Calculated properties

compound, space group, system, method, remark, result, lab value
In2Ga3AlN6, P3m1, -, DFT (r2SCAN), -, elastic Debye temperature 534.8 K, -
HfTiO4, "P-421m, no. 113", biaxially strained by -2.4% in the (110) plane, PET-OMat-S+D3(BJ) (machine-learned potential), -, "energy relative to the unstrained cell 25.37 meV/atom; mean in-plane stress, positive in tension -15.54 GPa", -
Mg3Zn4O7, R3m, -, rigid-ion Morse (force field), -, elastic constant C44 29.67 GPa; Poisson's ratio (Hill average) 0.385; longitudinal speed of sound in a polycrystal 6.403 km/s; transverse speed of sound in a polycrystal 2.769 km/s; elastic Debye temperature 408.6 K, -
HfCl4, "P2/c, no. 13", under uniaxial strain of -2% in the [001] direction, PBE+D3(BJ), -, volume 27.1 Å³ per atom, unstrained HfCl4 (P2/c): volume 27.35 Å³/atom (diffraction)
Al3As2Sb, P3m1, -, DFT (r2SCAN), -, lowest optical phonon at the zone centre (negative if imaginary) 57.47 cm⁻¹, -
rock-salt GaAs, "Fm-3m, no. 225", -, DFT-PBEsol, -, density of states within about 0.2 eV of the Fermi level 0.542 states/eV per atom; mean Fermi velocity 9.569 10⁵ m/s; energy relative to the zinc blende structure 268.4 meV/atom, -
Cd4Fe2Se3Te3, "Pm, no. 6", -, SevenNet-l3i5 (machine-learned potential), -, bulk modulus 44 GPa, -
Ag2MgGeS4, "Aem2, no. 39", -, MACE-MPA-0+D3(BJ) (machine-learned potential), -, energy of formation -0.59 eV per atom, -
Ru2CoAg, "Pmmm, no. 47", -, LAK, doubtful: it includes the strain energy of another functional's geometry, energy of formation 0.43 eV per atom, -
ScGaN2, "R-3m, no. 166", -, rev-vdW-DF2, -, lowest optical phonon at the zone centre (negative if imaginary) 132.2 cm⁻¹, -
LiMo3S6, "P-3m1, no. 164", external pressure of 3 GPa, GFN1-xTB (tight binding), -, density of states within about 0.2 eV of the Fermi level 0.628 states/eV per atom, -
YAl4N5, "R-3m, no. 166", -, DFT (r2SCAN), -, calculated smallest direct gap 1.703 eV, -